Computed values

Within rVV10, BaFeRhP2 [I-4m2] is found to have a formation enthalpy of -0.88 eV atom⁻¹.

Within LDA, Pb4S2SeTe [Cm] (remark: doubtful: it includes the strain energy of another functional's geometry) is found to have a formation enthalpy of -0.52 eV atom⁻¹.

TlZnRhI6 [P312] was studied in r²SCAN+D3(BJ)-ATM+SOC, where its average volume per atom equals 36.5 Å3/atom.

Ag2SrSe2 [I4/mmm] was studied in HSE06, where its ρ equals 6.453 g/cm^3, its average nearest-neighbor distance ⟨d_NN⟩ equals 2.893 Å, its a equals 4.092 Å, its c equals 14.18 Å and its ⟨d⟩ from the Se site to its 4 NNs equals 2.783 Å.

Within mBEEF, ZnAgMg6 [I4/mmm] is found to have an average DOS within approximately ±0.2 eV of the Fermi level of 0.349 states/eV per atom.

Within SevenNet-l3i5 (machine-learned potential), MgSnO3 [Pnma] (on the lattice of CdSnO3) is found to have a wavenumber of the lowest-lying optical phonon at the Brillouin zone centre (negative if imaginary) of -114.9 1/cm.

Within PBEsol, zinc blende beryllium selenide [F-43m] (+0.5% biaxial strain in the (001) plane) is found to have an average volume per atom of 17.0 Å3/atom.

PbSnBa2O6 [C2/m] was studied in PBEsol, where its average volume per atom equals 14.8 Å3/atom.

ZnBeSeTe [Pmm2] (+3.6% uniaxial strain along [001]) was studied in r2SCAN, where its a equals 3.935 Å, its length of lattice vector b equals 3.962 Å, its c equals 5.889 Å, its ρ equals 5.081 g/cm^3, its average nearest-neighbor distance ⟨d_NN⟩ equals 2.395 Å and its shortest bond length from Te to its first coordination sphere equals 2.452 Å.

Experiment gives HgO (Pnma) a volume of 16.07 Å³/atom (diffraction). orthorhombic mercury(II) oxide was studied in HSE06+D3, where its average volume per atom equals 17.2 Å3/atom.

Within LDA, chalcopyrite CuBS2 (-1% uniaxial strain along [110]) is found to have a ΔE vs. the undeformed cell of 0.952 meV atom⁻¹ and a σ_uniaxial (tensile > 0) of -2.127 GPa.

LuNaO2 [P6_3/mmc] (+2% uniaxial strain along [1-100]) was studied in LDA, where its calculated direct band gap equals 3.235 eV.

Within HSE06, Ga6LaSi [P4/mmm] is found to have a wavenumber of the lowest-lying optical phonon at the Brillouin zone centre (negative if imaginary) of 49.96 1/cm.

Within PET-OMat-S (machine-learned potential), MgMoIr2 [P4/mmm] (remark: without LO-TO splitting) is found to have a highest phonon wavenumber at q = 0 (without LO–TO splitting) of 308 1/cm.

Within GAM, GaHf2N [P6_3/mmc] is found to have an average volume per atom of 15.6 Å3/atom.

Within r2SCAN, Ti2TaSiC4 [P3m1] is found to have an a of 3.284 Å, a c of 10.88 Å, a ρ of 5.768 g/cm^3 and an average nearest-neighbor distance ⟨d_NN⟩ of 1.982 Å.

Within LDA+SOC, Ti2Cd [I4/mmm] (on the lattice of Ti2Zn) is found to have a calculated energy band gap of 0.00 eV.

Ir2VNbO8 [Immm] was studied in HSE06 (remark: doubtful), where its formation enthalpy equals -1.74 eV atom⁻¹.

In experiments on CuInTe2 (chalcopyrite, I-42d), the band gap is 0.95 eV (298 K). Within PBE0-1/3, copper indium telluride [Pmn2_1] is found to have a calculated energy band gap of 1.42 eV.

LaAs2O4I [P4/mmm] was studied in HSE06 (remark: doubtful: it includes the strain energy of another functional's geometry), where its formation enthalpy equals -1.58 eV atom⁻¹.

Within PET-MAD-S 1.6 (machine-learned potential), Ca3PBr3 [Pm-3m] (remark: without LO-TO splitting) is found to have a highest phonon wavenumber at q = 0 (without LO–TO splitting) of 226 1/cm.

Hg2Zn3MgO6 [Pm] was studied in r²SCAN+D3(BJ)-ATM, where its average volume per atom equals 11.9 Å3/atom.

NbRuRhAl [I-4m2] was studied in SevenNet-l3i5 (machine-learned potential), where its formation enthalpy equals -0.71 eV atom⁻¹.

Within PBEsol+DMFT, PtRh2LaB [P4/mmm] is found to have a largest long-lived d-shell local moment in the paramagnetic state of 0.000 μB, a max. instantaneous d moment of 1.202 μB and a quasiparticle mass enhancement of 1.070.

VHfSe3Te [P3m1] (on the lattice of HfSnSe3Te) was studied in HSE06+D3(BJ), where its calculated energy band gap equals 0.00 eV.

ZnK2RbCsSb2 [R3m] was studied in r2SCAN, where its hole effective mass (harmonic mean over directions) equals 1.460 mₑ.

Within PET-MAD-S 1.6 (machine-learned potential), Al2SnSe [I-42d] (+1% biaxial strain in the (110) plane) is found to have a ΔE vs. the undeformed cell of 1.729 meV atom⁻¹ and a ⟨σ_∥⟩ (tension positive) of 1.032 GPa.

Rh2TaB4 [Immm] (+0.75% uniaxial strain along [001]) was studied in SevenNet-0 (machine-learned potential) (remark: doubtful: it relaxed to a cell whose proportions differ from the given one's by over 8%), where its average volume per atom equals 9.8 Å3/atom.

AcLi2NaP2 [P-3m1] was studied in PBEsol, where its average volume per atom equals 19.7 Å3/atom.

ZnRu2Ce2 [Immm] (on the lattice of La2Ru2Zn) was studied in MACE-MPA-0 (machine-learned potential), where its wavenumber of the lowest-lying optical phonon at the Brillouin zone centre (negative if imaginary) equals -57.36 1/cm.

Within PBEsol, Cd5ZnNi4Pd2 [I4/mmm] (at 3 GPa) is found to have an average volume per atom of 14.3 Å3/atom.

GaS [C2/m] was studied in PET-MAD-S 1.6+D3(BJ) (machine-learned potential), where its wavenumber of the lowest-lying optical phonon at the Brillouin zone centre (negative if imaginary) equals 69.07 1/cm.